Computed values

compound; space group; case; functional; remark; result; observed
orthorhombic ZrTaSi2; Pmc21, orthorhombic; -; GGA-PBEsol; -; DOS within ~0.2 eV of E_F 0.438 states/eV per atom; -
orthorhombic Ba2Eu2As2O; Cmce, orthorhombic; -; PBE+U; -; E_form -1.59 eV atom⁻¹; -
cubic Al3Zn; Pm-3m, cubic; -; GGA-PBEsol; -; atomic volume 15.8 Å^3/atom; -
Ta2Nb5C7; C2/m; -; GGA-PBEsol; -; atomic volume 11.0 Å^3/atom; -
rhombohedral Sn5Ge4Pb; R3m, rhombohedral; -; GFN1-xTB (tight binding); -; elastic constant C44 17.47 GPa; -
tetragonal Li2TaNbO6; I4mm, tetragonal; (001)-plane biaxial strain: +0.75%; MS2; -; atomic volume 12.7 Å^3/atom; -
lead-tin yellow type I (Pb2SnO4); P42/mbc, tetragonal; (100)-plane biaxial strain: +2.4%; GGA-PBE; -; "energy relative to the unstrained structure 3.579 meV/atom; average of the two in-plane principal stresses (tension taken as positive) 1.348 GPa"; -
orthorhombic YGaAl2N4; Pmmm, orthorhombic; -; MACE-MPA-0 (machine-learned potential); -; min. optical phonon freq. at Γ (imag. as negative) -255.4 cm-1; -
tetragonal SnSi4Ge5; I-4m2, tetragonal; (001)-plane biaxial strain: -2.4%; PET-OMat-S (machine-learned potential); -; min. optical phonon freq. at Γ (imag. as negative) 51.58 cm-1; -
trigonal CdTi2SiO6; P-3m1, trigonal; -; GGA-PBEsol; -; E_form -2.20 eV atom⁻¹; -
orthorhombic MoCo2B4; Immm, orthorhombic; -; LAK; doubtful: it includes the strain energy of another functional's geometry; E_form -0.24 eV atom⁻¹; -
RuFe2Ni; P4/mmm; +2% uniaxial strain along [001]; r²SCAN; -; "DOS within ~0.2 eV of E_F 1.099 states/eV per atom; mean Fermi speed 2.312 10⁵ m/s; spin polarization around the Fermi energy -31.54 %; largest atomic spin magnetic moment 3.082 μ_B"; -
trigonal RhAuSn2; P-3m1, trigonal; -; GGA-PBE; -; min. optical phonon freq. at Γ (imag. as negative) 75.62 cm-1; -
orthorhombic MgZn2O3; Imm2, orthorhombic; uniaxial [001] strain of +2.4%, laterally clamped; GGA-PBEsol; -; calculated lowest direct band-gap energy E_dir 1.322 eV; MgZn2O3 (alloy, P63mc): band gap = 3.99 eV (film, optical transmission)
tetragonal NaSr4Fe10As10; I4/m, tetragonal; -; GGA-PBE; -; "unit cell dimension a 8.831 Å; cell length c 11.66 Å"; -
ZnHgSeTe; R3m; -1.5% biaxial strain in the (10-10) plane; PET-MAD-S 1.6 (machine-learned potential); -; "energy relative to the unstrained structure 3.102 meV/atom; average of the two in-plane principal stresses (tension taken as positive) -1.139 GPa"; -